CoNbO6Ti (R3, no. 146), no spin; r2SCAN+U; V/N 11.0 Å³ per atom
FePd5H (P3); r²SCAN; V/N 13.1 Å³ per atom
Ba2GaO6U (Fm-3m, no. 225); r2SCAN+U; V/N 14.4 Å³ per atom
NaRh2Zn3 (P6/mmm); r²SCAN; V/N 16.4 Å³ per atom
Hg3O4Tl2 (C2/c, no. 15); r2SCAN+rVV10; V/N 18.9 Å³ per atom
CsS3U (Pm-3m, no. 221); r2SCAN+rVV10; V/N 28.4 Å³ per atom
CeO6Ta2 (P-1, no. 2); GGA-PBE; V/N 14.4 Å³ per atom
CGd2Te (P6_3/mmc, no. 194); r²SCAN; V/N 23.2 Å³ per atom
BaCo4O7Tc (F-43m, no. 216); r2SCAN+U; V/N 12.6 Å³ per atom
CeRh6Sb (Fm-3m); r²SCAN; V/N 15.7 Å³ per atom
CoLa2Sn4 (P-1, no. 2); r²SCAN; V/N 26.6 Å³ per atom
CsO3Sb (R-3, no. 148); r²SCAN; V/N 20.0 Å³ per atom
Eu2Pb3Te5 (I4/mmm, no. 139); r2SCAN+rVV10; V/N 34.5 Å³ per atom
Cs2F6KLa (Fm-3m, no. 225); r²SCAN; V/N 22.9 Å³ per atom
Cu2Mn3O8 (C2/m, no. 12); r2SCAN+rVV10; V/N 9.9 Å³ per atom [expt.: volume = 10.04 Å³/atom (diffraction)]
cubic perovskite strontium tin oxide; HSE; V/N 13.3 Å³ per atom [expt.: SrSnO3 (Pnma): volume = 13.07 Å³/atom (diffraction)]
Ac3Fe4LaO12 (Pmc2_1, no. 26); r2SCAN+U; V/N 12.6 Å³ per atom
CsSbTe2 (R-3m, no. 166); r2SCAN+rVV10; V/N 38.8 Å³ per atom
Dy2Ge2Mg (P4/mbm, no. 127); r²SCAN; V/N 22.1 Å³ per atom
alpha-vanadia; r2SCAN+D3; V/N 12.4 Å³ per atom [expt.: volume = 12.91 Å³/atom (diffraction)]
BaBi2Zn (Imm2, no. 44); r²SCAN; V/N 32.6 Å³ per atom
YSbO3 (Pnma); r²SCAN; V/N 14.8 Å³ per atom
defect chalcopyrite zinc aluminum selenide; HSEsol; V/N 23.5 Å³ per atom [expt.: volume = 23.58 Å³/atom (diffraction)]
IMgRb2Sb (P4/nmm, no. 129), no spin; optB86b-vdW; V/N 39.3 Å³ per atom
HfKLuO6Pt (R3, no. 146); r2SCAN+rVV10; V/N 12.5 Å³ per atom
RhTe5Ti3 (R3m, no. 160); r2SCAN+rVV10; V/N 23.8 Å³ per atom
zinc-blende ZnO; r²SCAN; V/N 11.8 Å³ per atom [expt.: ZnO (P63mc): volume = 11.90 Å³/atom (293 K, diffraction)]
Cd3MnSe4 (Pmn2_1, no. 31); r²SCAN; V/N 27.9 Å³ per atom
SF2 (P21); r2SCAN+D4; V/N 15.9 Å³ per atom
CuF4Mn (P-1, no. 2); r2SCAN+rVV10; V/N 12.0 Å³ per atom
Na3Bi (trisodium bismuthide) (P6_3/mmc, no. 194); r2SCAN+rVV10; V/N 28.9 Å³ per atom
LuF3 (lutetium(III) fluoride) (R-3, no. 148); r2SCAN+D4; V/N 17.4 Å³ per atom